Calculated properties

HSE06 hybrid DFT predicts that HfNbCoSi$_2$ in C2/m, #12 (biaxial ε$_∥$ = +3%, (010) plane) has a cell volume per atom of 15.0 Å³/atom.
r2SCAN meta-GGA gives Ti$_2$ZrC in P6$_3$/mmc, #194 a cell volume per atom of 15.6 Å³/atom.
r2SCAN+D4 predicts that C$_4$N$_5$Se$_3$ in P$\bar{1}$, #2 (under 4.5 GPa pressure) has a cell volume per atom of 12.5 Å³/atom.
DFT (PBEsol) gives NbW8 in I4/mmm (-1.5% biaxial strain in the (001) plane) a cell volume per atom of 15.6 Å³/atom.
PET-MAD-S 1.6 (machine-learned potential) predicts that Mg$_3$La$_4$Ag in P4/mmm, #123 has a cell volume per atom of 30.4 Å³/atom.
optPBE-vdW predicts that LiLaPd in P$\bar{6}$2m, #189 has a cell volume per atom of 22.9 Å³/atom.
r2SCAN meta-GGA predicts that Ca$_3$SiO in Imma, #74 (uniaxial [100] strain of +2%) has a cell volume per atom of 21.2 Å³/atom. Experimentally, unstrained Ca3SiO (Pnma) has a volume of 20.98 Å³/atom (diffraction).
DFT (PBEsol) gives Mg$_2$SbAs$_3$ in Cmc2$_1$, #36 (under 0.5 GPa pressure) a cell volume per atom of 27.2 Å³/atom.
SCAN gives Ti2N2Se in P63/mmc a cell volume per atom of 12.8 Å³/atom.
r2SCAN meta-GGA gives barium tungstate (BaWO$_4$) in Cmcm, #63 a cell volume per atom of 14.2 Å³/atom.
PET-OMAD-S (machine-learned potential) gives Hf$_4$Nb$_4$Mo in I4/mmm, #139 (uniaxial [100] strain of +2.4%) a cell volume per atom of 19.0 Å³/atom.
PET-OMat-S (machine-learned potential) predicts that Ge$_6$SiC in P3m1, #156 (biaxial ε$_∥$ = -2.4%, (0001) plane) has a cell volume per atom of 19.6 Å³/atom.
r2SCAN meta-GGA predicts that BaCaTe$_2$ in P4/mmm, #123 has a cell volume per atom of 38.9 Å³/atom.
r2SCAN-L gives MgPd$_3$Cu$_2$ in P$\bar{3}$m1, #164 a cell volume per atom of 14.1 Å³/atom.
DFT (PBEsol) predicts that strontium hexafluorogermanate (SrGeF$_6$) in Fm$\bar{3}$m, #225 has a cell volume per atom of 18.6 Å³/atom.
r2SCAN+rVV10 gives SiMnSe$_4$ in C2/m, #12 (biaxial ε$_∥$ = -1%, (100) plane) a cell volume per atom of 21.2 Å³/atom.
r2SCAN meta-GGA gives Sc$_6$O$_6$SeS$_2$ in P$\bar{3}$1m, #162 a cell volume per atom of 13.9 Å³/atom.
PET-MAD-S 1.6+D3(BJ) (machine-learned potential) gives C2As2F12N2Te4 in P21/c (at 4 GPa) a cell volume per atom of 15.7 Å³/atom.
DFT (PBEsol) gives 9R-barium metasilicate a cell volume per atom of 11.7 Å³/atom.
SevenNet-l3i5 (machine-learned potential) predicts that Ag2Cu2O3 in I41/amd (at 3 GPa) has a cell volume per atom of 13.4 Å³/atom. Experimentally, Ag2Cu2O3 (I41/amd) at ambient pressure has a volume of 13.22 Å³/atom (diffraction).
r2SCAN+SOC gives PtPdAgGa in P4mm, #99 a cell volume per atom of 15.3 Å³/atom.
r2SCAN meta-GGA predicts that BeZnSeTe in Pmm2, #25 (biaxial ε$_∥$ = -1%, (010) plane) has a cell volume per atom of 22.3 Å³/atom.
rVV10 predicts that C14H8CuP6O2 in P-1 (at 3 GPa) has a cell volume per atom of 11.3 Å³/atom.
r2SCAN meta-GGA predicts that W$_5$MoN$_6$ in P3m1, #156 (biaxial ε$_∥$ = -1%, (0001) plane) has a cell volume per atom of 11.5 Å³/atom.